{"formula": "rhombohedral (SF₃)(BF₄)", "sg": "R3", "xc": "optB86b-vdW", "atomic volume [Å3/atom]": 16.8, "observed": "(SF3)(BF4) (Pnma): volume = 13.77 Å³/atom (diffraction)"}
{"formula": "rhombohedral HfTi₂Nb₄Mo", "sg": "R3̄m", "xc": "DFT-PBEsol", "theoretical density [g/cc]": 8.90, "energy relative to the most stable decomposition products [meV per atom]": 36, "total DOS at the Fermi energy [per eV per atom]": 1.39}
{"formula": "half-Heusler YNiBi", "case": "temperature: 300", "xc": "Boltzmann equation in r²SCAN", "average lattice thermal conductivity at 300 K (r2SCAN) [W/m·K]": 7.4, "minimum over directions of the lattice thermal conductivity κ_l at 300 K from r2SCAN Boltzmann transport [W/m·K]": 7.40, "κ_L,max/κ_L,min at 300 K (r2SCAN, BTE)": 1.00, "average frequency-normalised phonon linewidth at 300 K (Boltzmann transport, r2SCAN) [%]": 0.77, "coherence fraction κ_C/(κ_P + κ_C) at 300 K from r2SCAN BTE calculations [%]": 0.91}
{"formula": "PbSn2O6", "sg": "Pbcn", "xc": "the study of doping limits (r²SCAN, against HSE06's band edges)", "p-type doping limit relative to the valence band maximum [eV]": 0.97, "CBM energy minus n-type Fermi-level pinning energy [eV]": -2.10}
{"formula": "tetragonal Pt₂ZrO₄ (0 0 1) surface", "sg": "I4₁/a", "xc": "DFT-r2SCAN", "electron work function [eV]": 6.02}
{"formula": "monoclinic Pd₂Ga₂O₇", "sg": "P2/m", "xc": "DFT-r2SCAN", "compression modulus [GPa]": 155}
{"formula": "triclinic Mg₂Ti₃O₈", "sg": "P1̄", "xc": "PBE0", "remark": "without LO-TO splitting", "highest optical phonon frequency at Γ [cm-1]": 815}
{"formula": "trigonal Pa₂PbC", "sg": "P3̄m1", "xc": "DFT-r2SCAN", "shear modulus of elasticity [GPa]": 36, "E-modulus [GPa]": 96}
{"formula": "Na2CaTa2Nb2O8", "sg": "Amm2", "xc": "DFT-HSE06", "calculated band gap [eV]": 2.08}
{"formula": "cubic Tl₂WO₃(TeO₃)", "sg": "P2₁3", "case": "(1 0 0) slab", "xc": "DFT-r2SCAN", "valence band maximum below the vacuum level [eV]": 6.05}
{"formula": "Mg4Ga3Al", "sg": "I4/mcm", "xc": "DFT-r2SCAN", "ΔE_f [eV per atom]": -0.11}
{"formula": "rhombohedral SrGa₂As₂O", "sg": "R3m", "xc": "r²SCANh", "calculated smallest direct gap [eV]": 1.89, "calculated band gap with SOC [eV]": 1.78, "theoretical density [g/cc]": 5.10, "energy relative to the most stable decomposition products [meV per atom]": 20}
{"formula": "orthorhombic MgB₂C₂", "sg": "Cmce", "xc": "Boltzmann equation in r²SCAN", "coherence fraction κ_C/(κ_P + κ_C) at 300 K from r2SCAN BTE calculations [%]": 7.29, "κ_L,max/κ_L,min at 300 K (r2SCAN, BTE)": 3.25, "minimum over directions of the lattice thermal conductivity κ_l at 300 K from r2SCAN Boltzmann transport [W/m·K]": 10.72, "average frequency-normalised phonon linewidth at 300 K (Boltzmann transport, r2SCAN) [%]": 0.75, "average lattice thermal conductivity at 300 K (r2SCAN) [W/m·K]": 25.2}
{"formula": "trigonal PdAu₃Sb₄", "sg": "P3̄m1", "xc": "linear response in r²SCAN", "electron-phonon coupling constant": 0.60}
{"formula": "tetragonal Pd₅InAs", "sg": "P4/mmm", "xc": "DFT-r2SCAN", "transport spin polarisation P_t (negative for minority spin) [%]": 0.00}
{"formula": "monoclinic Rb₃Ba₂W₂O₈(AsO₄)", "sg": "P2₁/m", "xc": "r²SCAN0", "electronic contribution to the dielectric constant": 2.47, "lowest zone-centre optical mode frequency [cm-1]": -53, "frequency of the highest optical mode at the Γ point (LO–TO splitting included) [cm-1]": 991}
{"formula": "Cs5RbIn2Bi2As2", "sg": "C2/m", "case": "(111) surface", "xc": "r²SCAN+rVV10", "remark": "perhaps lowered by a distortion", "specific surface energy [J/m2]": 0.27}
{"formula": "SmHgW2O8", "sg": "P-1", "xc": "DFT-HSE06", "remark": "4f levels left out", "calculated band gap [eV]": 4.07}
{"formula": "AgP2", "sg": "P21/c", "case": "temperature: 600, bands: hse06, doping: 21", "xc": "Boltzmann transport at a constant relaxation time (r²SCAN's bands fitted to HSE06's, with spin-orbit coupling)", "Seebeck coefficient at 600 K and a hole concentration of 10²¹ cm⁻³ in the constant relaxation time approximation [μV K⁻¹]": 73, "conductivity effective mass m*_c at 600 K for a hole concentration of 10²¹ cm⁻³ [mₑ]": 0.63, "N_v*K* at 600 K for a hole density of 10²¹ cm⁻³": 2.8, "p-type power factor maximised over carrier concentration at 600 K for a 10 fs scattering time [μW/(cm K²)]": 23.8, "best-axis power factor S²σ at optimal hole doping at 600 K for a relaxation time of 10 fs [μW/(cm K²)]": 27.9, "p-type power factor anisotropy at 600 K (best-axis peak over worst-axis value at the same doping)": 1.5}
{"formula": "orthorhombic PtTiO₄ (3 1 0) surface", "sg": "Cmmm", "xc": "r²SCAN+U", "remark": "may be polar", "specific surface energy [J/m2]": 1.51}
{"formula": "monoclinic Y₃O₄F", "sg": "C2/c", "xc": "DFT-r2SCAN", "net magnetization [μB per atom]": 0.00}
{"formula": "monoclinic Tl₂HgS₂", "sg": "C2/m", "xc": "DFT-r2SCAN", "ΔE_f [eV per atom]": -0.32}
{"formula": "TaVN", "sg": "P4/nmm", "xc": "DFT-r2SCAN", "compression modulus [GPa]": 298}
{"formula": "CaAu2O4", "sg": "I41/a", "xc": "B3LYP", "total (electronic + ionic) dielectric constant": 10.8}